r²SCAN run on Ni₅InAs (P4/mmm) finished: atomic volume = 12.8 Å^3/atom
HSE run on NaYO₂ (C2/c) finished: atomic volume = 13.6 Å^3/atom [expt.: volume = 13.62 Å³/atom (diffraction)]
HSE run on Zn₄Se₃S (R3m) finished: atomic volume = 22.3 Å^3/atom
r²SCAN run on LiCaSb (Pnma) finished: atomic volume = 24.6 Å^3/atom
r²SCAN run on CeCuSi (P6₃/mmc) finished: atomic volume = 20.5 Å^3/atom [expt.: volume = 20.44 Å³/atom (diffraction)]
r²SCAN run on Fe5Sb4 (Imm2) finished: atomic volume = 17.4 Å^3/atom
r²SCAN run on ScB₃O₆ (C2) finished: atomic volume = 11.5 Å^3/atom
r²SCAN run on Sc₃Cu₂Ga (P3̄m1) finished: atomic volume = 17.6 Å^3/atom
GGA-PBEsol run on NbCoAl (Cmcm) finished: atomic volume = 13.6 Å^3/atom
r²SCAN run on Zr₂TcIn (Fm3̄m) finished: atomic volume = 19.8 Å^3/atom
r²SCAN+rVV10 run on vacancy-ordered double perovskite Cs₂TeBr₆ (Fm3̄m) finished: atomic volume = 35.6 Å^3/atom [expt.: volume = 35.71 Å³/atom (diffraction)]
r²SCAN+rVV10 run on Gd2IrHg (Fm-3m) finished: atomic volume = 22.6 Å^3/atom
r²SCAN run on Y₃Ni₂Cu₉ (Immm) finished: atomic volume = 15.2 Å^3/atom
r²SCAN run on Ga4SnO7 (Pmn21) finished: atomic volume = 14.6 Å^3/atom
r²SCAN run on Li₂CN₂ (I4/mmm) finished: atomic volume = 11.7 Å^3/atom [expt.: volume = 11.78 Å³/atom (diffraction)]
r²SCAN+rVV10 run on Rb₂GeS₃ (C2/m) finished: atomic volume = 30.0 Å^3/atom [expt.: volume = 30.40 Å³/atom (296 K, diffraction)]